DFT results

CdSe in I-43m, no. 217, constrained to the HgSe lattice
functional: GW (G0W0 from HSE06)
onset of strong absorption (10 per μm): 3.103 eV
reflectance at 589 nm: 16.57 %
refractive index at 589 nm: 2.373
extinction coefficient at 589 nm: 0.001
refractive index at 193 nm: 2.190
extinction coefficient at 193 nm: 1.708
lab value: unstrained CdSe (P63mc): refractive index = 2.4 (at 4300 nm)

CaBiO3 in R-3
functional: HSE
onset of strong absorption (10 per μm): 2.158 eV
reflectance at 589 nm: 28.89 %
refractive index at 589 nm: 3.303
extinction coefficient at 589 nm: 0.251
refractive index at 193 nm: 2.547
extinction coefficient at 193 nm: 1.142

CdNaF3 in R3c, no. 161, uniaxial strain ε = +1% along [11-20]
functional: r²SCAN
onset of strong absorption (10 per μm): 5.602 eV
reflectance at 589 nm: 3.434 %
refractive index at 589 nm: 1.455
extinction coefficient at 589 nm: 0.000
refractive index at 193 nm: 1.615
extinction coefficient at 193 nm: 0.262

ZnSr3O4 in Amm2, no. 38, constrained to the Ba3ZnO4 lattice
functional: GW (G0W0 from r2SCAN)
onset of strong absorption (10 per μm): 3.947 eV
reflectance at 589 nm: 8.514 %
refractive index at 589 nm: 1.824
extinction coefficient at 589 nm: 0.000
refractive index at 193 nm: 2.084
extinction coefficient at 193 nm: 0.563

Al5In3PAs7 in Pm, no. 6
functional: r²SCAN
onset of strong absorption (10 per μm): 2.610 eV
reflectance at 589 nm: 31.41 %
refractive index at 589 nm: 3.543
extinction coefficient at 589 nm: 0.153
refractive index at 193 nm: 1.393
extinction coefficient at 193 nm: 2.587

Y2Se3 in P-3m1, no. 164, sheared by +2.25% between the [1-100] and [0001] axes
functional: HSE
onset of strong absorption (10 per μm): 2.764 eV
reflectance at 589 nm: 27.84 %
refractive index at 589 nm: 3.234
extinction coefficient at 589 nm: 0.001
refractive index at 193 nm: 2.087
extinction coefficient at 193 nm: 2.208

SO2 in Aea2, no. 41, uniaxial strain ε = -0.8% along [100]
functional: rev-vdW-DF2
onset of strong absorption (10 per μm): 3.395 eV
reflectance at 589 nm: 9.390 %
refractive index at 589 nm: 1.884
extinction coefficient at 589 nm: 0.000
refractive index at 193 nm: 1.654
extinction coefficient at 193 nm: 0.018
lab value: SO2 (Aea2): refractive index = 1.48 (film, at 670 nm, 85 K, two-angle laser interferometry)

CdPb3Se4 in Amm2, no. 38, under 1 GPa pressure
functional: evGW0@PBEsol
onset of strong absorption (10 per μm): 1.791 eV
reflectance at 589 nm: 47.95 %
refractive index at 589 nm: 5.087
refractive index at 193 nm: 1.068
extinction coefficient at 193 nm: 1.892

GaAgO2 in Pna2_1, no. 33
functional: mBJ
onset of strong absorption (10 per μm): 4.554 eV
reflectance at 589 nm: 9.120 %
refractive index at 589 nm: 1.860
extinction coefficient at 589 nm: 0.085
refractive index at 193 nm: 1.860
extinction coefficient at 193 nm: 0.398

IrMgCsCl6 in P312, no. 149
functional: DD-r2SCANH
onset of strong absorption (10 per μm): 5.789 eV
reflectance at 589 nm: 6.835 %
refractive index at 589 nm: 1.708
extinction coefficient at 589 nm: 0.000
refractive index at 193 nm: 1.868
extinction coefficient at 193 nm: 0.005

Be7HgS5Se3 in P3m1, no. 156
functional: GGA-PBEsol
onset of strong absorption (10 per μm): 3.763 eV
reflectance at 589 nm: 21.59 %
refractive index at 589 nm: 2.735
extinction coefficient at 589 nm: 0.062
refractive index at 193 nm: 3.277
extinction coefficient at 193 nm: 2.567

NaAu3ZrSe2S2 in Cmm2, on the lattice of NaAg3ZrSe2S2
functional: GGA-PBEsol
onset of strong absorption (10 per μm): 1.817 eV
reflectance at 589 nm: 31.94 %
refractive index at 589 nm: 3.376
extinction coefficient at 589 nm: 0.831
refractive index at 193 nm: 2.223
extinction coefficient at 193 nm: 1.453

HgCdAu4Br8 in Amm2, no. 38
functional: HSE
onset of strong absorption (10 per μm): 4.182 eV
reflectance at 589 nm: 13.65 %
refractive index at 589 nm: 2.172
extinction coefficient at 589 nm: 0.000
refractive index at 193 nm: 1.954
extinction coefficient at 193 nm: 1.278

ZnCu2GeS4 in Ama2, no. 40, under biaxial strain of -1% in the (001) plane
functional: HSE
onset of strong absorption (10 per μm): 2.865 eV
reflectance at 589 nm: 21.38 %
refractive index at 589 nm: 2.717
extinction coefficient at 589 nm: 0.091
refractive index at 193 nm: 2.576
extinction coefficient at 193 nm: 1.325
lab value: unstrained ZnCu2GeS4 (phase not stated): refractive index = 2.65 (at 886 nm, at photon energy 1.4 eV)

8H-SiC, sheared by +1.8% between the [11-20] and [1-100] axes
functional: GGA-PBEsol
onset of strong absorption (10 per μm): 4.467 eV
reflectance at 589 nm: 22.91 %
refractive index at 589 nm: 2.836
extinction coefficient at 589 nm: 0.000
refractive index at 193 nm: 3.913
extinction coefficient at 193 nm: 2.065
lab value: unstrained SiC (4H, P63mc): refractive index = 2.698 (at 498 nm)

Ti3S2SeTe3 in R3, no. 146, constrained to the Hf3S2SeTe3 lattice
functional: HSEsol
onset of strong absorption (10 per μm): 0.449 eV
reflectance at 589 nm: 42.07 %
refractive index at 589 nm: 2.566
extinction coefficient at 589 nm: 2.237
refractive index at 193 nm: 1.342
extinction coefficient at 193 nm: 1.145

CoTaSi in F-43m, no. 216
functional: GGA-PBEsol
onset of strong absorption (10 per μm): 1.785 eV
reflectance at 589 nm: 52.37 %
refractive index at 589 nm: 6.050
extinction coefficient at 589 nm: 1.053
refractive index at 193 nm: 2.032
extinction coefficient at 193 nm: 3.137

CFN in I4mm, no. 107, under 2 GPa pressure
functional: rev-vdW-DF2
onset of strong absorption (10 per μm): 6.967 eV
reflectance at 589 nm: 5.860 %
refractive index at 589 nm: 1.639
extinction coefficient at 589 nm: 0.000
refractive index at 193 nm: 2.141
extinction coefficient at 193 nm: 0.074

YO2 in C2/m, no. 12
functional: MS-PBEl
onset of strong absorption (10 per μm): 4.699 eV
reflectance at 589 nm: 11.67 %
refractive index at 589 nm: 2.038
extinction coefficient at 589 nm: 0.000
refractive index at 193 nm: 2.430
extinction coefficient at 193 nm: 0.438

trirutile Ta2ZnO6, +1.5% biaxial (100) strain at constant perpendicular cell length
functional: r²SCAN
onset of strong absorption (10 per μm): 3.856 eV
reflectance at 589 nm: 16.64 %
refractive index at 589 nm: 2.378
extinction coefficient at 589 nm: 0.000
refractive index at 193 nm: 1.780
extinction coefficient at 193 nm: 1.517

WInN3 in Pmc2_1, no. 26, under biaxial strain of +3% in the (001) plane
functional: AK13
onset of strong absorption (10 per μm): 2.164 eV
reflectance at 589 nm: 36.56 %
refractive index at 589 nm: 4.013
extinction coefficient at 589 nm: 0.414
refractive index at 193 nm: 1.865
extinction coefficient at 193 nm: 1.631

CuBSSe in Cc
functional: TASK
onset of strong absorption (10 per μm): 3.248 eV
reflectance at 589 nm: 24.20 %
refractive index at 589 nm: 2.936
extinction coefficient at 589 nm: 0.001
refractive index at 193 nm: 2.517
extinction coefficient at 193 nm: 1.060

Pd3ZnO6 in Cmmm, -1% uniaxial strain along [010]
functional: GGA-PBEsol
onset of strong absorption (10 per μm): 1.322 eV
reflectance at 589 nm: 47.41 %
refractive index at 589 nm: 3.762
extinction coefficient at 589 nm: 2.437
refractive index at 193 nm: 1.398
extinction coefficient at 193 nm: 1.635

CaSiF6 in R-3, no. 148, uniaxial strain ε = -2% along [0001]
functional: GGA-PBEsol
onset of strong absorption (10 per μm): 8.871 eV
reflectance at 589 nm: 2.735 %
refractive index at 589 nm: 1.396
extinction coefficient at 589 nm: 0.000
refractive index at 193 nm: 1.482
extinction coefficient at 193 nm: 0.000

Mg2PbSnSe2Te2 in P3m1, no. 156, under biaxial strain of -1% in the (0001) plane
functional: GGA-PBEsol
onset of strong absorption (10 per μm): 1.984 eV
reflectance at 589 nm: 39.10 %
refractive index at 589 nm: 4.217
extinction coefficient at 589 nm: 0.694
refractive index at 193 nm: 1.363
extinction coefficient at 193 nm: 1.985

Ag3CuS2 in I41/a, +1.6% biaxial strain in the (001) plane
functional: DD-r2SCANH
onset of strong absorption (10 per μm): 2.619 eV
reflectance at 589 nm: 28.84 %
refractive index at 589 nm: 3.316
refractive index at 193 nm: 1.943
extinction coefficient at 193 nm: 1.730

Ca2MgMoO6 in C2/m
functional: r²SCAN
onset of strong absorption (10 per μm): 3.235 eV
reflectance at 589 nm: 18.05 %
refractive index at 589 nm: 2.478
extinction coefficient at 589 nm: 0.000
refractive index at 193 nm: 1.611
extinction coefficient at 193 nm: 0.085

NaHS in P4/nmm, no. 129
functional: HSE06+D3
onset of strong absorption (10 per μm): 5.107 eV
reflectance at 589 nm: 7.052 %
refractive index at 589 nm: 1.723
extinction coefficient at 589 nm: 0.000
refractive index at 193 nm: 2.283
extinction coefficient at 193 nm: 0.266

CuGa2PSe2 in I-4m2
functional: r²SCAN
onset of strong absorption (10 per μm): 1.931 eV
reflectance at 589 nm: 30.00 %
refractive index at 589 nm: 3.307
extinction coefficient at 589 nm: 0.590
refractive index at 193 nm: 2.136
extinction coefficient at 193 nm: 2.346

Mg8SnSi3O16 in Pm
functional: revTPSS
onset of strong absorption (10 per μm): 4.338 eV
reflectance at 589 nm: 7.989 %
refractive index at 589 nm: 1.788
extinction coefficient at 589 nm: 0.000
refractive index at 193 nm: 1.967
extinction coefficient at 193 nm: 0.135

AlGa4InSb6 in Pmm2, no. 25
functional: r²SCAN
onset of strong absorption (10 per μm): 1.619 eV
reflectance at 589 nm: 42.79 %
refractive index at 589 nm: 4.390
extinction coefficient at 589 nm: 1.282
refractive index at 193 nm: 0.796
extinction coefficient at 193 nm: 2.314

PbGe3Te4 in R3m, no. 160, under 1 GPa pressure
functional: BEEF-vdW
onset of strong absorption (10 per μm): 1.121 eV
reflectance at 589 nm: 59.17 %
refractive index at 589 nm: 5.340
extinction coefficient at 589 nm: 3.482
refractive index at 193 nm: 0.790
extinction coefficient at 193 nm: 1.467